{"formula": "MgCdTe2", "sg": "P3m1", "case": "pressure: 8 GPa", "xc": "optB88-vdW", "average volume per atom [Å3/atom]": 30}
{"formula": "VMoS2Se2", "sg": "P-6m2", "case": "pressure: 1.5 GPa", "xc": "PBE+D3(BJ)", "density of states within about 0.2 eV of the Fermi energy [states/eV per atom]": 0.263, "spin polarization P close to the Fermi level [%]": -8.07, "maximum local spin moment [μB]": 0.757}
{"formula": "HfTiSSe3", "sg": "P3m1", "xc": "PBE+D3(BJ)", "formation energy per atom [eV per atom]": -1.3}
{"formula": "CdZnSSe", "sg": "P3m1", "xc": "PET-MAD-S 1.6 (machine-learned potential)", "average volume per atom [Å3/atom]": 24}
{"formula": "Co2Ni2Cu", "sg": "R3m", "case": "ε_biax = -0.75% in the (0001) plane", "xc": "PBE", "calculated E_gap [eV]": 0.0}
{"formula": "Ge3SiO8", "sg": "P2", "case": "ε_biax = +1% in the (001) plane", "xc": "r²SCAN", "average volume per atom [Å3/atom]": 9}
{"formula": "MoSTe", "sg": "R3m", "xc": "r2SCAN+D3(BJ)", "average volume per atom [Å3/atom]": 21}
{"formula": "InGaAl2Se6", "sg": "Cm", "case": "+1.2% biaxial strain in the (001) plane", "xc": "PBE", "remark": "doubtful", "orientationally averaged effective hole mass (harmonic average) [m₀]": 0.742}
{"formula": "4H-germanium", "case": "shear strain of +1.12% between the [1-100] and [0001] directions", "observed": "unstrained Ge (diamond, Fd-3m): highest zone-centre phonon 300.7 cm⁻¹ (single crystal, 298 K, Raman scattering)", "xc": "PBEsol", "remark": "without LO-TO splitting", "ω_max(Γ) [1/cm]": 290}
{"formula": "tetragonal LaVO4", "sg": "I41/amd", "observed": "a = 7.457, c = 6.548 Å (powder)", "xc": "PBE", "cell parameter a [Å]": 7.532, "c-axis length [Å]": 6.565, "density [g/cc]": 4.527, "average distance from each atom to its closest neighbor [Å]": 1.855, "shortest V–neighbor distance in the first coordination shell [Å]": 1.727, "maximum first-shell V–neighbour separation r_max [Å]": 1.727}
{"formula": "Ti2W2IrCu3", "sg": "I4mm", "xc": "PBE", "average volume per atom [Å3/atom]": 15}
{"formula": "tin dibromide", "sg": "Pnma", "case": "ε_biax = -3.6% in the (001) plane", "xc": "GLLB-SC", "electron effective mass [m₀]": 0.75}
{"formula": "Mg7Ta", "sg": "Fm-3m", "xc": "PBE", "cell parameter a [Å]": 8.769, "density [g/cc]": 3.459, "average distance from each atom to its closest neighbor [Å]": 3.100}
{"formula": "zinc germanium dinitride", "sg": "R3m", "xc": "PET-OMat-S (machine-learned potential)", "bulk modulus B [GPa]": 142}
{"formula": "Ti2ZrSnO8", "sg": "I-4", "case": "+1.2% uniaxial strain along [001]", "xc": "PBEsol", "cell parameter a [Å]": 4.919, "c-axis length [Å]": 10.64, "density [g/cc]": 5.594, "average distance from each atom to its closest neighbor [Å]": 1.893, "shortest Ti–neighbor distance in the first coordination shell [Å]": 1.843, "maximum first-shell Ti–neighbour separation r_max [Å]": 1.861}
{"formula": "Ba3P", "sg": "P63/mcm", "xc": "r²SCAN", "lowest Γ-point phonon frequency excluding acoustic modes (imaginary reported as negative) [1/cm]": 42.88}
{"formula": "RuCoIr2Si8", "sg": "P2/m", "xc": "revPBE", "density of states within about 0.4 eV of the Fermi energy [states/eV per atom]": 0.407}
{"formula": "Cr2TiS4", "sg": "C2/m", "case": "uniaxial strain ε = -1% along [001]", "xc": "HSE06", "net magnetic moment μ [μB/atom]": 0.9}
{"formula": "PbSnTi2O6", "sg": "P4/mmm", "xc": "PBEsol", "bulk modulus B [GPa]": 191}
{"formula": "YAlN2", "sg": "P4/mmm", "xc": "SCAN", "orientationally averaged effective hole mass (harmonic average) [m₀]": 0.283, "polycrystalline shear modulus in the Voigt-Reuss-Hill approximation [GPa]": 141.3, "Hill Young's modulus E_H [GPa]": 337.3, "elastic constant C11 [GPa]": 380.9, "elastic constant C12 [GPa]": 58.99}
{"formula": "In2GaAlN4", "sg": "Pm", "case": "uniaxial strain ε = -2% along [001]", "xc": "PBEsol", "average volume per atom [Å3/atom]": 13}
{"formula": "Sr2HfSnO6", "sg": "Fm-3m", "xc": "PBEsol", "calculated E_gap [eV]": 4.0}
{"formula": "BaCd2O3", "sg": "Cmmm", "case": "pressure: 2 GPa", "xc": "PBEsol", "average volume per atom [Å3/atom]": 17}
{"formula": "ScVSi2", "sg": "Pmn21", "xc": "rSCAN", "remark": "doubtful: it includes the strain energy of another functional's geometry", "formation energy per atom [eV per atom]": -0.6}